When Cr3Te in Fm-3m is calculated with PET-OMat-S (machine-learned potential), the polycrystalline P-wave velocity is 4.952 km s⁻¹, the polycrystalline transverse sound velocity is 2.477 km s⁻¹ and the Debye characteristic temperature from elastic data is 342.4 K.
We ran r2SCAN on HfCrC2 in P4/mmm (remark: not the ground state) and found that its polycrystalline P-wave velocity is 6.342 km s⁻¹, its polycrystalline transverse sound velocity is 3.516 km s⁻¹ and its Debye characteristic temperature from elastic data is 525.0 K.
We ran MACE-MPA-0 (machine-learned potential) on L12-ordered NiPt3 and found that its polycrystalline P-wave velocity is 4.318 km s⁻¹, its polycrystalline transverse sound velocity is 2.032 km s⁻¹ and its Debye characteristic temperature from elastic data is 278.5 K.
When Heusler TiAlRu2 in Fm-3m is calculated with PET-MAD-S 1.6 (machine-learned potential), the polycrystalline P-wave velocity is 6.222 km s⁻¹, the polycrystalline transverse sound velocity is 3.429 km s⁻¹ and the Debye characteristic temperature from elastic data is 473.6 K.
When CoCuAl in P3m1 is calculated with PBEsol, the polycrystalline P-wave velocity is 5.745 km s⁻¹, the polycrystalline transverse sound velocity is 2.940 km s⁻¹ and the Debye characteristic temperature from elastic data is 428.7 K.
When TiWCo4 in F-43m is calculated with PET-OMat-S (machine-learned potential), the polycrystalline P-wave velocity is 5.902 km s⁻¹, the polycrystalline transverse sound velocity is 3.345 km s⁻¹ and the Debye characteristic temperature from elastic data is 482.9 K.
When CsSnI3 in Pm-3m (cell parameters taken from CsSnBr3) is calculated with PET-MAD-S 1.6+D3(BJ) (machine-learned potential), the polycrystalline P-wave velocity is 3.366 km s⁻¹, the polycrystalline transverse sound velocity is 1.642 km s⁻¹ and the Debye characteristic temperature from elastic data is 162.2 K.
We ran PET-OMAD-S (machine-learned potential) on ordered GaSb0.75P0.25 in P-43m (cell parameters taken from In4Sb3P) and found that its polycrystalline P-wave velocity is 3.411 km s⁻¹, its polycrystalline transverse sound velocity is 2.306 km s⁻¹ and its Debye characteristic temperature from elastic data is 235.8 K.
We ran PBEsol on rock-salt CdTe and found that its polycrystalline P-wave velocity is 3.407 km s⁻¹, its polycrystalline transverse sound velocity is 1.728 km s⁻¹ and its Debye characteristic temperature from elastic data is 191.8 K. When CdTe (F-43m) is measured, the longitudinal speed of sound is 3.08 km/s and the Debye temperature is 162 K. When CdTe (zincblende, F-43m) is measured, the transverse speed of sound is 1.7 km/s (300 K).
We ran PET-MAD-S 1.6 (machine-learned potential) on L12 PdCu3 in Pm-3m (cell parameters taken from AuCu3) and found that its polycrystalline P-wave velocity is 4.086 km s⁻¹, its polycrystalline transverse sound velocity is 2.170 km s⁻¹ and its Debye characteristic temperature from elastic data is 306.1 K. Experimentally, unstrained PdCu3 (Fm-3m) has a Debye temperature of 323 K (calorimetric, disordered).
When TiSiO4 in F-43m is calculated with SevenNet-l3i5 (machine-learned potential), the polycrystalline P-wave velocity is 8.629 km s⁻¹, the polycrystalline transverse sound velocity is 3.625 km s⁻¹ and the Debye characteristic temperature from elastic data is 442.5 K.
We ran SevenNet-0 (machine-learned potential) on LiBr in F-43m and found that its polycrystalline P-wave velocity is 3.441 km s⁻¹, its polycrystalline transverse sound velocity is 1.752 km s⁻¹ and its Debye characteristic temperature from elastic data is 197.0 K. As measured, LiBr (Fm-3m) has a Debye temperature of 245 K. As measured, LiBr (rock salt, Fm-3m) has a longitudinal speed of sound of 3.613 km/s (300 K, Hill average of single-crystal elastic constants, ultrasonic pulse) and a transverse speed of sound of 2.059 km/s (300 K, Hill average of single-crystal elastic constants, ultrasonic pulse).
We ran EAM (force field) on Au in Fm-3m and found that its polycrystalline P-wave velocity is 3.245 km s⁻¹, its polycrystalline transverse sound velocity is 1.176 km s⁻¹ and its Debye characteristic temperature from elastic data is 154.7 K. When Au (Fm-3m) is measured, the longitudinal speed of sound is 3240 m/s (293 K, hard-drawn), the transverse speed of sound is 1.19 km/s (polycrystal) and the Debye temperature is 164 K (calorimetric, low temperature).
We ran MACE-MPA-0 (machine-learned potential) on MnTe in Fm-3m (remark: not the ground state) and found that its polycrystalline P-wave velocity is 3.571 km s⁻¹, its polycrystalline transverse sound velocity is 2.037 km s⁻¹ and its Debye characteristic temperature from elastic data is 232.8 K. Experimentally, MnTe (hexagonal, P63/mmc) has a longitudinal speed of sound of 3.42 km/s (82 K, in 40 kOe magnetic field), a transverse speed of sound of 1.73 km/s (321 K, in 40 kOe magnetic field) and a Debye temperature of 160 K.
We ran PET-MAD-S 1.6 (machine-learned potential) on YPdCd in F-43m and found that its polycrystalline P-wave velocity is 3.388 km s⁻¹, its polycrystalline transverse sound velocity is 1.221 km s⁻¹ and its Debye characteristic temperature from elastic data is 142.4 K.
When Li3NbS4 in P-43m is calculated with PET-OMat-S (machine-learned potential), the polycrystalline P-wave velocity is 3.328 km s⁻¹, the polycrystalline transverse sound velocity is 1.877 km s⁻¹ and the Debye characteristic temperature from elastic data is 204.3 K.